First-principles data

| Compound | Space group | Case | Method | Remark | Result | lab value |
|---|---|---|---|---|---|---|
| Cu1 Mo1 Nb1 Ru1 | #216 | - | PET-OMat-S (machine-learned potential) | without LO-TO splitting | top optical phonon 194 cm⁻¹ | - |
| bismuth phosphide | #160 | at 0.5 GPa | MACE-MPA-0 (machine-learned potential) | - | enthalpy relative to the C2/m structure 38.27 meV/atom | - |
| Ca1 Mg1 O10 Ti4 | #38 | +1% uniaxial strain along [001] | PBEsol | - | computed band gap 2.72 eV | - |
| As1 In4 P3 S8 Se8 | #5 | - | r²SCAN | - | computed band gap 1.91 eV | - |
| S8 Ta9 | #1 | - | PET-OMat-S (machine-learned potential) | without LO-TO splitting | top optical phonon 368 cm⁻¹ | - |
| Ba1 Fe1 O6 Sc1 Sr1 | #216 | - | PBEsol | not the ground state; without LO-TO splitting | top optical phonon 747 cm⁻¹ | - |
| Cu1 Ru8 | #139 | - | PET-OMat-S (machine-learned potential) | - | energy of formation 0.16 eV per atom | - |
| Ba2 Pb1 Te3 | #164 | - | PET-OMat-S (machine-learned potential) | - | lowest optical phonon at the zone centre (negative if imaginary) 33.66 cm⁻¹ | - |
| Al1 Co1 Pt1 Ti1 | #216 | +2.4% uniaxial strain along [001] | LDA | - | net moment 0.22 μB per atom | - |
| Ba2 Pd1 Rh1 Sn4 | #38 | - | PBEsol | - | volume 26.3 Å³ per atom | - |
| Ge2 Np1 Ru2 | #139 | - | PBEsol | - | density 11.29 g/cm³; mean distance to the nearest neighbour 2.575 Å; lattice constant a 4.182 Å; lattice constant c 9.830 Å; mean distance from the Ru site to its 4 nearest neighbours 2.417 Å | - |
| Al1 Fe1 Ga1 | #131 | - | r2SCAN+SOC | not the ground state | net moment 0.50 μB per atom | - |
| Ca3 O1 Si1 | #74 | -1% uniaxial strain along [100] | HSE06 | - | computed smallest direct gap 0.585 eV; energy relative to the unstrained cell 0.913 meV/atom; uniaxial stress, positive in tension -1.309 GPa | unstrained Ca3 O1 Si1 (Imma): band gap 0.87 eV (powder, diffuse reflectance) |
| Ni3Au4 | I4/mmm | +2.4% uniaxial strain along [100] | EAM (force field) | - | volume 14.5 Å³ per atom | - |
| O12 Rh1 Ru1 Sr8 | #148 | - | MACE-MPA-0 (machine-learned potential) | - | shear modulus (Hill average) 44.83 GPa; Young's modulus (Hill average) 115.8 GPa; elastic constant C11 144.8 GPa; elastic constant C12 65.83 GPa; elastic constant C13 57.07 GPa; elastic constant C33 189.7 GPa | - |
| Co6 Ni1 Si2 Ta2 | #156 | - | MACE-MPA-0 (machine-learned potential) | - | energy of formation -0.27 eV per atom | - |